## MgCd$_{5}$S$_{4}$Te$_{2}$ (Cm), Au at the Cd position (AuCd) (site 3 of 5), on 1 of 15 sublattice sites
HSE06 results
calculated widest DOS gap near the Fermi level E$_{F}$: 1.115 eV
calculated ε(lowest unoccupied) − ε(highest occupied): 0.000 eV

## K2Cd3SnP4 (Cm), (010) surface, 6.4 Å film
PBEsol results
vacuum work function: 4.15 eV

## Fe$_{2}$P$_{2}$O$_{7}$ (iron(II) pyrophosphate) (C2/m)
optB88-vdW results
maximum site-projected spin moment: 3.642 μB

## Mn5Ir (P-62m), (10-10) surface, 15.1 Å film
PBEsol results
average nearest-neighbour interatomic distance: 2.394 Å
slab thickness d between the centres of the outermost atoms: 13.59 Å
minimum atomic pair distance r$_{min}$: 2.216 Å

## In$_{3}$Te (P4/mmm), (110) surface, t$_{film}$ = 11.1 Å
HSE03 results
remark: doubtful: it includes the strain energy of another functional's geometry
specific surface energy: 0.25 J/m²

## La$_{2}$Pd$_{2}$In (P4/mbm), (100) surface, t$_{film}$ = 3.9 Å
MVS results
vacuum work function: 2.40 eV

## W2MoGe3Si3 (I4mm)
r2SCAN results
incompressibility: 204 GPa

## Au (gold) (C2/m), (100) surface, t$_{film}$ = 8.9 Å
LDA results
vacuum work function: 5.48 eV
measured: Au (Fm-3m): work function = 5.22 eV ((100) face)

## Y$_{3}$Au$_{5}$ (P$\bar{6}$2m), (10$\bar{1}$0) surface, t$_{film}$ = 6.3 Å
PBEsol results
specific surface energy: 1.34 J/m²

## SrVNiAs$_{2}$ (I$\bar{4}$m2)
AM05 results
near-Fermi-level density of states (DOS, window half-width ≈ 0.4 eV): 0.573 states/eV per atom
spin polarization near the Fermi level: 41.51 %
maximum site-projected spin moment: 1.244 μB

## KLiSeO$_{4}$ (Imm2)
HSE06 results
ρ$_{calc}$: 2.413 g/cm3
average nearest-neighbour interatomic distance: 1.906 Å
mean interatomic distance between potassium and its 16 nearest neighbouring atoms: 3.388 Å

## In$_{3}$GaV$_{4}$O$_{16}$ (C2)
PBEsol results
hole effective mass (harmonic mean over directions): 1.176 m_e
enthalpy of mixing ΔH$_{mix}$ from the P2/c end members InVO$_{4}$ and GaVO$_{4}$: 10.36 meV atom⁻¹

## cubic hafnium(IV) nitride, Mo at the Hf position (MoHf), on 1 of 12 sublattice sites
r2SCAN results
calculated widest DOS gap near the Fermi level E$_{F}$: 0.545 eV
calculated ε(lowest unoccupied) − ε(highest occupied): 0.079 eV
measured: undoped Hf3N4 (I-43d): band gap = 1.8 eV (at an unstated temperature, by x-ray absorption and emission)

## NaIn$_{3}$ (Pm$\bar{3}$m), neutral interstitial O (O$_\text{i}$), indium-rich, 32 atoms/cell
r²SCAN+D3(BJ)-ATM results
E$_{f}$: -2.27 eV

## BaMg6Zn4 (P-6m2), In substituting for Zn (8-fold site), 1 in 12
r²SCAN+SOC results
remark: doubtful: it includes the strain energy of another functional's geometry
ΔE$_{sub}$: -0.40 eV

## Pd$_{5}$Ni (R32), (10$\bar{1}$0) surface, t$_{film}$ = 8.1 Å
PBEsol results
specific surface energy: 1.96 J/m²

## MgZnBi (C2/m), sheet, 1 layer
HSE06+D3(BJ) results
calculated energy band gap: 0.00 eV

## Cu3Au-type MnNi$_{3}$, (311) surface, t$_{film}$ = 5.3 Å
PET-OMat-S (machine-learned potential) results
specific surface energy: 2.46 J/m²

## In$_{5}$Al (Fmmm), neutral vacancy on the In sublattice (VIn) (10-fold site), 24 atoms/cell
PBEsol results
near-Fermi-level density of states (DOS, window half-width ≈ 0.4 eV): 0.477 states/eV per atom

## Na$_{2}$LaSbTe$_{2}$S$_{2}$ (P2/m)
PBEsol results
incompressibility: 33 GPa

## NbW$_{2}$Mo$_{3}$ (Cmmm), (100) surface, t$_{film}$ = 9.0 Å
PET-OMAD-S (machine-learned potential) results
specific surface energy: 3.04 J/m²

## Ni$_{2}$Sn (P6$_{3}$/mmc), (11$\bar{2}$0) surface, t$_{film}$ = 8.5 Å
r2SCAN results
calculated energy band gap: 0.00 eV

## InGaAs$_{2}$ (R$\bar{3}$m)
SG4 results
near-Fermi-level density of states (DOS, window half-width ≈ 0.2 eV): 0.546 states/eV per atom
mean magnitude of the group velocity on the Fermi surface: 7.826 10⁵ m/s

## PdAg$_{2}$ (Pnma)
LDA results
near-Fermi-level density of states (DOS, window half-width ≈ 0.4 eV): 0.366 states/eV per atom